Calculated properties

crystal; space group; method; V/N [A^3/atom]; experiment
TlCdFe2Br8; P1, triclinic; r2SCAN+U+rVV10; 32.0; -
Ga3Al13; Amm2; r2SCAN; 16.1; -
Sc2Ni2Bi; P4/mbm, tetragonal; r2SCAN; 17.6; -
EuZn2Si2O7; Cmcm; r2SCAN; 13.3; -
Rb2KCdF5; Immm, orthorhombic; r2SCAN; 19.9; -
Pd3InSb2; P21/m, monoclinic; r2SCAN; 19.6; -
MgZrCl6; P-31c, trigonal; r2SCAN+rVV10; 25.4; -
K2NdAcO4; P2/m; r2SCAN; 18.9; -
Co14NiPt; Amm2, orthorhombic; r2SCAN; 11.0; -
Hf2AuC; R-3m, rhombohedral; r2SCAN; 16.4; -
TiNiSn (titanium nickel stannide); Pnma, orthorhombic; r2SCAN; 16.5; TiNiSn (F-43m): volume 17.47 Å³/atom (diffraction)
MgTiPt14; P4/mmm, tetragonal; r2SCAN; 15.2; -
ordered RbMg0.5Zn0.5F3; P4/mmm, tetragonal; r2SCAN; 13.6; -
Eu3Ag2In9; Immm, orthorhombic; r2SCAN; 25.5; -
Ca2Ag3Al4Sn; P-4m2, tetragonal; r2SCAN; 21.4; -
C10H12Cl4CoN2; P-1, triclinic; r2SCAN+rVV10; 12.1; -